At the r2SCAN+rVV10 level, CsInBiH [P3m1] shows a volume of 32.8 Å3/atom.
According to r2SCAN+D3(BJ), In3GaTeSe2S [P2/m] has a volume of 29.0 Å3/atom.
At the LDA level, K2InH5 [P4/mmm] shows a volume of 15.9 Å3/atom.
According to r2SCAN, TiRhCoPb [F-43m] (remark: not the ground state) has a volume of 15.7 Å3/atom.
According to PBEsol, WCoPt2 [I4/mmm] (alternating spin-up and spin-down (101) planes) has a volume of 13.8 Å3/atom.
According to MACE-MPA-0 (machine-learned potential), Ru3CuGa4 [R-3m] (P = 4 GPa) has a volume of 13.5 Å3/atom.
At the rev-vdW-DF2 level, SnPt3S8 [C2/m] shows a volume of 19.5 Å3/atom.
According to r2SCAN+D3(BJ), C16H4F6As2S2 [P-1] has a volume of 12.5 Å3/atom.
At the PET-OMAD-S (machine-learned potential) level, Lu2Sc3GaN6 [Pm] shows a volume of 11.4 Å3/atom.
According to r2SCAN+rVV10, Ni3In2Sn3 [R-3m] has a volume of 18.7 Å3/atom.
At the r2SCAN+rVV10 level, Hf4NbS8Te2 [P3m1] (-1% [11-20] uniaxial strain) shows a volume of 23.2 Å3/atom.
According to PBEsol, Mn4GaAl [Cmmm] has a volume of 11.2 Å3/atom.
According to PBEsol, Rb5CuBiAs [R3m] has a volume of 37.3 Å3/atom.
At the MS-B86bl level, ZrTi3Co2Pb2 [Pm] shows a volume of 18.4 Å3/atom.
At the PBEsol level, TiAl2 [I4_1/amd] ((100)-plane biaxial strain: -2.4%) shows a volume of 15.1 Å3/atom. Experimentally, unstrained TiAl2 (Cmmm) has a volume of 16.09 Å³/atom (diffraction).
According to PBEsol, Cd3HgTe4 [R3m] has a volume of 34.3 Å3/atom.